{"formula": "MoWZr", "sg": "Imma", "case": "-0.5% equibiaxial strain in (001)", "xc": "LDA (VWN)", "mean density of states in a window of roughly ±0.2 eV centred on EF [states/eV per atom]": 0.508}
{"formula": "N3NbTiV", "sg": "C2/m", "xc": "PBEsol", "remark": "doubtful: it includes the strain energy of another functional's geometry", "ΔHf [eV per atom]": -1.4}
{"formula": "B2Te5", "sg": "I4/m", "xc": "PBEsol", "calculated lowest direct bandgap [eV]": 0.894}
{"formula": "beta-O7Si2Y2", "case": "-3% equibiaxial strain in (100)", "xc": "SevenNet-l3i5 (machine-learned potential)", "atomic volume [Å^3/atom]": 13, "experimental value": "unstrained O7Si2Y2 (C2/m): volume 12.91 Å³/atom (100 K, diffraction)"}
{"formula": "ZrTi3O8", "sg": "C222", "case": "+1% uniaxial strain along [010]", "xc": "PBE", "remark": "doubtful", "orientationally averaged effective hole mass (harmonic average) [m0]": 2.797}
{"formula": "cubic perovskite AlLaO3", "case": "-1.5% equibiaxial strain in (110)", "xc": "SCAN", "calculated bandgap energy [eV]": 3.9, "experimental value": "unstrained AlLaO3 (amorphous): band gap 5.6 eV"}
{"formula": "Ta2O5", "sg": "Pmmn", "case": "+1% biaxial strain in the (001) plane", "xc": "PBE", "strain energy per atom [meV per atom]": 3.924, "mean in-plane normal stress in the tension-positive convention [GPa]": 4.736}
{"formula": "β-cristobalite O2Si", "sg": "I-42d", "case": "+0.5% equibiaxial strain in (001)", "xc": "PBE+D4", "calculated lowest direct bandgap [eV]": 5.967, "experimental value": "unstrained O2Si (P42/mnm): optical gap 8.75 eV (single crystal, 290 K, optical absorption threshold)"}
{"formula": "Mo3P", "sg": "I-42m", "case": "-0.5% biaxial strain in the (001) plane", "xc": "PBE", "atomic volume [Å^3/atom]": 15, "experimental value": "unstrained Mo3P (I-42m): volume 14.46 Å³/atom (173 K, diffraction)"}
{"formula": "Al6B4Co2O17", "sg": "Cm", "xc": "PBE+U", "atomic volume [Å^3/atom]": 11}
{"formula": "Br4CdHg", "sg": "C2/m", "case": "using the CdHgCl4 cell parameters", "xc": "LDA", "orientationally averaged effective hole mass (harmonic average) [m0]": 0.634}
{"formula": "SrLa3VO8", "sg": "Cmcm", "xc": "r2SCAN", "max. atomic spin moment ms [Bohr magnetons]": 0.000}
{"formula": "SrCdZnAs2", "sg": "P3m1", "case": "+3% biaxial strain in the (0001) plane", "xc": "PBE", "atomic volume [Å^3/atom]": 26}
{"formula": "MnCl2", "sg": "C2/m", "xc": "LDA+U", "max. atomic spin moment ms [Bohr magnetons]": 4.615}
{"formula": "Co2PdSi6", "sg": "P-3m1", "xc": "MACE-MPA-0 (machine-learned potential)", "lowest zone-center optical phonon frequency (negative if imaginary) [cm⁻¹]": 66.76}
{"formula": "Co2MoNb", "sg": "Cmmm", "xc": "PBEsol", "mean density of states in a window of roughly ±0.2 eV centred on EF [states/eV per atom]": 0.925, "mean magnitude of the group velocity on the Fermi surface [10⁵ m/s]": 4.119}
{"formula": "AlN", "case": "uniaxial strain ∥ [11-20]: +2.4%, transverse dimensions constant", "xc": "PBE", "average high-frequency dielectric constant": 4.572, "experimental value": "unstrained AlN (P63mc): electronic permittivity 4.6"}
{"formula": "AuN3Si2", "sg": "Cmc21", "case": "(100) in-plane biaxial strain of +2.4%, no out-of-plane cell relaxation", "xc": "HSE06@PBE", "calculated lowest direct bandgap [eV]": 2.811}
{"formula": "MoO6W", "sg": "P4cc", "case": "+1% equibiaxial strain in (001)", "xc": "PBEsol", "cell length a [Å]": 5.249, "c-axis lattice parameter [Å]": 7.926, "mass density [g cm⁻³]": 5.715, "mean NN distance [Å]": 1.818, "distance from oxygen to the closest atom in its first coordination shell [Å]": 1.717, "largest O–ligand distance in the first coordination shell [Å]": 1.904}
{"formula": "HfSe6TiZr", "case": "nanosheet, isotropic in-plane strain of -0.75%", "xc": "WC", "strain energy per atom [meV per atom]": 1.728, "average in-plane stress (tensile positive) [N/m]": -0.481}
{"formula": "Hf3SnSe8", "sg": "P-3m1", "case": "+1.6% biaxial strain in the (0001) plane", "xc": "PBE+D3(BJ)", "atomic volume [Å^3/atom]": 25}
{"formula": "AgBr2Cu", "sg": "R3m", "case": "under uniaxial strain of -2% in the [0001] direction", "xc": "PBEsol", "mean strain normal to the load axis [%]": 0.917}
{"formula": "B3InN3P", "sg": "P3m1", "xc": "r2SCAN+D3(BJ)", "atomic volume [Å^3/atom]": 13}
{"formula": "K2NiF4-type O4Sr2Ti", "case": "under 4 GPa", "xc": "PET-OMat-S (machine-learned potential)", "C44 [GPa]": 75.10, "Hill-averaged Poisson ratio": 0.261, "polycrystalline longitudinal elastic wave velocity vl [km/s]": 7.109, "transverse acoustic velocity vT in polycrystalline form [km/s]": 4.043, "Debye temperature from elastic constants [K]": 561.4}
{"formula": "Pd", "xc": "r2SCAN", "mean density of states in a window of roughly ±0.2 eV centred on EF [states/eV per atom]": 2.136, "mean magnitude of the group velocity on the Fermi surface [10⁵ m/s]": 2.799}
{"formula": "LiRuN", "sg": "P63mc", "xc": "PBE", "ΔHf [eV per atom]": -0.1}
{"formula": "AgO3Ta", "sg": "R-3c", "xc": "r2SCAN+rVV10", "orientationally averaged effective hole mass (harmonic average) [m0]": 1.792}
{"formula": "As2Pd", "sg": "C2/c", "xc": "r2SCAN", "me* [m0]": 0.21}
{"formula": "Al2As6Ga3Sc", "sg": "P3m1", "xc": "PET-MAD-S 1.6+D3(BJ) (machine-learned potential)", "ΔHf [eV per atom]": -0.6}
{"formula": "Hf2S3Se5Zr2", "sg": "P3m1", "xc": "LDA", "atomic volume [Å^3/atom]": 23}
{"formula": "CoGeNiSi", "sg": "Pmm2", "case": "uniaxial strain ∥ [100]: -2.25%, transverse dimensions constant", "xc": "PBEsol", "net magnetization [Bohr magnetons per atom]": 0.1}
{"formula": "BiITe", "case": "nanosheet", "xc": "PBE+rVV10L", "remark": "doubtful", "ionization potential (IP) [eV]": 6.0}